DFT results

AlCo₂Fe (Fm-3m, #225), -3% (001) biaxial strain; r²SCAN; frequency of the lowest Γ-point optical mode (negative values denote imaginary frequencies): 251.5 1/cm
Cu₃S₄Ti (I-42m, #121); GGA-PBEsol; volume: 17.9 Å³ per atom
ordered Si₀.₅Ge₀.₅ (P3m1, #156), +4.5% equibiaxial strain in (0001), other strain components zero; PET-MAD-S 1.6 (machine-learned potential) (remark: without LO-TO splitting); highest phonon wavenumber at q = 0 (without LO–TO splitting): 392 1/cm; vs experimental value: Si0.5Ge0.5 (diamond-type random alloy, Fd-3m): highest zone-centre phonon = 490 cm⁻¹ (film, 300 K, Raman scattering)
HgK₂SSe₃Sn (Cm, #8); GGA-PBEsol; ΔH_f: -0.68 eV atom⁻¹
CuSe₃SrY (P2₁/m, #11), keeping the SrCuBiSe₃ lattice; TASK; calculated band gap E_g: 1.46 eV
ordered GaP₀.₅As₀.₅ (R-3m, #166); r²SCAN; ΔH_f: -0.32 eV atom⁻¹
NiSiTi₂ (P4/mmm, #123); GGA-PBEsol; elastic Debye temperature θ_D: 380.1 K
In₂La₃ (Immm, #71), -1.2% (010) biaxial strain; GGA-PBEsol; density of states within about 0.2 eV of the Fermi energy: 0.863 states/eV per atom; strain energy E_s: 1.825 meV per atom; mean biaxial stress (tension positive): -0.868 GPa